## MoBrCl3 (P-1)
r2SCAN+U+rVV10 results
magnitude of e²qQ/h at the Br site: 244 MHz
highest ν_NQR(Br): 124 MHz

## MnMgF4 (Cm)
r2SCAN+U results
electric field gradient Vzz at Mn: -4.75 ×10²¹ V/m²
electric field gradient asymmetry η at the manganese nucleus: 0.11
magnitude of e²qQ/h at the Mn site: 37.9 MHz
highest ν_NQR(Mn): 11.3 MHz

## B2 GaRh (Pm-3m)
r2SCAN results
cell volume per atom: 14 A^3/atom
experimental value: volume = 13.55 Å³/atom (diffraction)

## Ga6Cs2Ge3S14 (P-3m1)
r2SCAN+rVV10 shifted to the HSE06 gap results
long-wavelength refractive index: 2.31
ε_inf: 5.34
589 nm refractive index: 2.42
zero-frequency electronic birefringence Δn(0): 0.012
Δn(589 nm): 0.008
E_onset (direct absorption, α = 1/μm): 3.46 eV

## Ga2Ni6Mg3 (Im-3m)
r2SCAN results
average Mg Bader charge: 1.48 e
average Ni Bader charge: -0.66 e
average Ga Bader charge: -0.24 e

## Bi2NbZr6 (P-62m)
r2SCAN results
remark: metallic, and in good metals electrons carry most of the heat
ratio of bulk modulus to shear modulus: 3.60
longitudinal speed of sound: 4.06 km/s
vt: 1.83 km/s
mean acoustic wave velocity: 2.06 km/s
Debye temperature (ΘD): 215 K
minimum lattice thermal conductivity: 0.53 W/m-K

## LaZrIr2Al (I-4m2)
r2SCAN results
ratio of absorption cross-section to particle volume for a small sphere suspended in water at wavelengths of 400 to 700 nm: 13 μm²/μm³
ratio of absorption cross-section to particle volume for a small sphere suspended in water at wavelengths of 700 to 1350 nm: 6.4 μm²/μm³

## Ga6Sr (P4/mmm)
r2SCAN results
enthalpy of formation: -0.3 eV atom⁻¹

## Co2FeMn (P4/mmm)
r2SCAN results
enthalpy of formation: -0.2 eV atom⁻¹

## Ga3Zn7 (C2/m)
r2SCAN results
ωp: 8.26 eV
rms electron group velocity at EF: 13.3 ×10⁵ m/s
resistivity–mean free path product (ρλ): 10.3 ×10⁻¹⁶ Ω m²
lowest free-carrier plasma energy: 6.35 eV
ħω_p (max): 9.18 eV
ρλ along the most favorable axis: 8.58 ×10⁻¹⁶ Ω m²

## TcLiF5 (C2/c)
r2SCAN results
Tc 4d orbital occupancy per atom: 4.5
occupied Tc 4d band centre relative to the VBM: -3.52 eV
F 2p orbital occupancy per atom: 5.6
occupied F 2p band centre relative to the VBM: -4.32 eV

## PbN3Cl (P21/m)
r2SCAN results
compression modulus: 46 GPa